[r²SCAN] TaNb3As2P2 (space group Pmm2), S substituting for P (next to 6 Nb), 12.5% S: density of states within about 0.4 eV of the Fermi level = 0.253 states/eV per atom
[PBE+D3(BJ)] Bi3Se4 (space group R-3m), Bi-site As (site 1 of 2), substitution level 1/12: density of states within about 0.4 eV of the Fermi level = 0.337 states/eV per atom
[PET-MAD-S 1.6 (machine-learned potential)] ordered PtGe0.5Si0.5 (space group P21/m): shear modulus (Hill average) = 48.65 GPa, Young's modulus (Hill average) = 131.8 GPa
[GGA-PBEsol] β-tungsten(111) surface, thickness t = 4.0 Å: mean distance to the nearest neighbour = 2.562 Å, distance between the film's outermost nuclei = 2.309 Å, shortest distance between two atoms = 2.524 Å
[PET-OMat-S (machine-learned potential)] ordered WGe0.5Si1.5 (space group Amm2): shear modulus (Hill average) = 147.1 GPa, Young's modulus (Hill average) = 355.2 GPa
[MACE-MPA-0 (machine-learned potential)] YCuCoP2 (space group I-4m2) (remark: without LO-TO splitting): highest zone-center phonon frequency = 287 cm-1
[PET-OMAD-S (machine-learned potential)] Cd3SSeTe (space group Imm2): lowest optical phonon at the zone centre (negative if imaginary) = 33.24 cm⁻¹
[GGA-PBEsol] ordered GaP0.25As0.5Sb0.25 (space group R3m): formation energy = -0.25 eV/atom
[r²SCAN+D3(BJ)] indium monoselenide (space group R3m), free-standing 2D crystal, layer count 3: computed band gap = 1.23 eV; vs measured: InSe (rhombohedral gamma, R3m): band gap 1.34 eV (few layers, 12 nm, photoluminescence)
[GGA-PBE] titanium monosilicide, film, in (010) orientation,, thickness ~7 Å, Cu replacing the outermost Si atoms: net magnetic moment = 0.06 μB/atom
[GGA-PBE] zinc, film, in (10-10) orientation,, thickness ~12 Å, Ag replacing the outermost Zn atoms (remark: doubtful): distance from a replaced site to the nearest atom of the rest of the film = 2.871 Å
[PET-OMAD-S (machine-learned potential)] ordered PbTe0.75S0.25 (space group Pm-3m): formation energy = -0.36 eV/atom
[PBE+U] ordered Hf0.5Ti0.5O2(100) surface (space group I-4m2), thickness t = 3.9 Å: electron affinity = 2.98 eV
[GGA-PBEsol] Ni2CuZn3 (space group P4/mmm): formation energy = -0.21 eV/atom
[r²SCAN] MgCoO2(100) surface (space group Pmn21), thickness t = 9.8 Å (remark: not the ground state): electron affinity = 3.22 eV
[GGA-PBE] WC-type NbN (space group P-6m2), (11-20) surface, 5.9 Å film: density of states within about 0.2 eV of the Fermi level = 0.618 states/eV per atom